* Li2NaNb3O6 (Cm): r2SCAN+D3(BJ)-ATM (remark: doubtful: it includes the strain energy of another functional's geometry) formation energy -2.55 eV/atom
* AlN2Sc (Pmc21): HSE06+BSE refractive index at 589 nm with excitons 2.500
* CdHg2MnS4 (Cm): MACE-MPA-0 (machine-learned potential) (remark: not the ground state) formation energy -0.38 eV/atom
* BaPPt (P-6m2): DFT-PBEsol resistivity from phonons at 300 K (in the basal plane) 33.10 μΩ cm, resistivity from phonons at 300 K (along c) 609.2 μΩ cm, electron-phonon coupling constant λ 0.824, electrons' mean free path at 300 K 3.421 nm
* AgAuRb2S2 (P-6m2): mBEEF volume 27.6 Å³/atom
* Bi2Se3 (P21/m): r2SCANh+SOC volume 32.0 Å³/atom; vs experimental value: Bi2Se3 (R-3m): volume = 28.38 Å³/atom (diffraction)
* FNa3Te (Pm-3m), at p = 6 GPa: DFT-PBEsol static dielectric constant 7.7
* AgSn2Te3 (Immm), uniaxial strain ∥ [010]: +3%: PET-MAD-S 1.6 (machine-learned potential) (remark: without LO-TO splitting) highest zone-center phonon frequency 114 cm-1